First-principles data

| Formula | Symmetry | System | experiment | Theory | Remark | Result |
|---|---|---|---|---|---|---|
| silica (SiO<sub>2</sub>) | #9 | under +3% shear between [010] and [001] | unstrained SiO2 (P42/mnm): optical gap = 8.75 eV (single crystal, 290 K, optical absorption threshold) | DD-RSH-CAM | - | calculated minimum direct energy gap 10.88 eV |
| NbNO<sub>5</sub> | #129 | - | - | MS1 | - | calculated minimum direct energy gap 3.459 eV |
| Al<sub>6</sub>BAs<sub>7</sub> | #160 | (0001) biaxial strain, ε = +1.5% | - | DFT (r2SCAN) | - | calculated minimum direct energy gap 0.507 eV |
| In4AlP3As2 | Imm2 | - | - | TASK | - | calculated minimum direct energy gap 1.534 eV |
| MgSnPAs | I212121 | - | - | DFT (LDA) | - | calculated minimum direct energy gap 0.759 eV |
| NaAg2ScCl6 | R3 | - | - | hybrid DFT (HSE06) | - | calculated minimum direct energy gap 4.259 eV |
| Al<sub>6</sub>Si<sub>5</sub> | #167 | P = 15 GPa | - | PBEsol+D3 | - | calculated minimum direct energy gap 0.942 eV |
| Hg<sub>3</sub>Zn<sub>5</sub>S<sub>6</sub>Se<sub>2</sub> | #156 | (0001) in-plane biaxial strain of +1.6%, no out-of-plane cell relaxation | - | hybrid DFT (HSE06) | - | calculated minimum direct energy gap 0.778 eV |
| LaSc3Co4Ge2Si2 | I4mm | -2% biaxial strain in the (001) plane | - | hybrid DFT (HSE06) | doubtful: the gap is so narrow that the bands may be crossed or inverted | calculated minimum direct energy gap 0.291 eV |
| AgTaI6 | C2/m | - | - | r2SCAN+D3(BJ) | - | calculated minimum direct energy gap 0.335 eV |
| NbVO<sub>5</sub> | #129 | in the NbPO<sub>5</sub> lattice | - | DFT (r2SCAN) | - | calculated minimum direct energy gap 2.114 eV |
| YSeCl | #59 | - | - | r2SCAN50 | - | calculated minimum direct energy gap 5.887 eV; median optical transition energy 10.18 eV |
| C<sub>5</sub>H<sub>12</sub>Cl<sub>2</sub>N<sub>2</sub>Pd | #19 | - | - | B3LYP | - | calculated minimum direct energy gap 4.170 eV |
| In<sub>7</sub>GaTe<sub>3</sub>Se<sub>5</sub> | #156 | (0001) biaxial strain, ε = +1.5% | - | HSE06+D3 | - | calculated minimum direct energy gap 0.497 eV; strain energy 3.181 meV per atom; average in-plane stress (tensile positive) 1.106 GPa |
| Sn<sub>2</sub>GeS<sub>6</sub> | #148 | P = 4 GPa | - | hybrid DFT (HSE06) | - | calculated minimum direct energy gap 2.113 eV |
| Na<sub>4</sub>GaCl<sub>5</sub> | #12 | (001) biaxial strain, ε = +1% | - | DFT (r2SCAN) | - | calculated minimum direct energy gap 4.245 eV |
| arsenic trisulfide (As<sub>2</sub>S<sub>3</sub>) | #2 | (001) biaxial strain, ε = +2% | unstrained As2S3 (phase not stated): smallest direct gap = 2.8 eV (single crystal, absorption) | MGGAC | - | calculated minimum direct energy gap 2.926 eV |
| Ag<sub>2</sub>SnSe<sub>2</sub>Te | #36 | - | - | hybrid DFT (HSE06) | - | calculated minimum direct energy gap 0.847 eV |
| Mg<sub>4</sub>ScAlO<sub>7</sub> | #194 | - | - | hybrid DFT (HSE06) | - | calculated minimum direct energy gap 5.156 eV |
| C<sub>6</sub>H<sub>11</sub>NSe<sub>5</sub> | #1 | P = 8 GPa | - | TPSSh | - | calculated minimum direct energy gap 1.903 eV |
| C<sub>16</sub>H<sub>8</sub>N<sub>2</sub> | #2 | P = 1 GPa | - | non-SCC DFTB+LJ (tight binding) | - | calculated minimum direct energy gap 2.134 eV |
| MgPbHg<sub>6</sub>Se<sub>8</sub> | #6 | in the CdPbHg<sub>6</sub>Se<sub>8</sub> lattice | - | DFT-PBEsol | doubtful: the gap is so narrow that the bands may be crossed or inverted | calculated minimum direct energy gap 0.492 eV |
| anatase titanium dioxide | #141 | (001) biaxial strain, ε = -1% | unstrained TiO2 (anatase, I41/amd): smallest direct gap = 3.5 eV | GFN1-xTB (tight binding) | - | calculated minimum direct energy gap 1.801 eV |
| Cd<sub>3</sub>ZnS<sub>3</sub>Te | #38 | - | - | hybrid DFT (HSE06) | doubtful: the gap is so narrow that the bands may be crossed or inverted | calculated minimum direct energy gap 0.423 eV |
| cubic nitrogen dioxide | - | - | - | r2SCAN+D3(BJ) | - | calculated minimum direct energy gap 3.069 eV |
| CsCoC<sub>4</sub>O<sub>4</sub> | #82 | - | - | hybrid DFT (HSE06) | - | calculated minimum direct energy gap 5.310 eV |
| ZnAt<sub>2</sub> | #186 | - | - | hybrid DFT (HSE06) | - | calculated minimum direct energy gap 2.243 eV |
| Bi<sub>6</sub>Se<sub>4</sub>S<sub>2</sub>Te<sub>3</sub> | #8 | - | - | HSE06+D3 | - | calculated minimum direct energy gap 1.571 eV |
| C<sub>10</sub>H<sub>8</sub>Br<sub>2</sub>F<sub>2</sub>N<sub>2</sub>Pt | #2 | P = 0.5 GPa | - | hybrid DFT (HSE06) | - | calculated minimum direct energy gap 3.445 eV |
| gallium antimonate (GaSbO<sub>4</sub>) | #12 | - | - | DFT-PBEsol | - | calculated minimum direct energy gap 1.453 eV |
| Sc<sub>4</sub>AlN<sub>5</sub> | #87 | - | - | hybrid DFT (HSE06) | - | calculated minimum direct energy gap 2.264 eV |
| Sc2InAlN4 | Cm | - | - | HSEsol | - | calculated minimum direct energy gap 2.607 eV |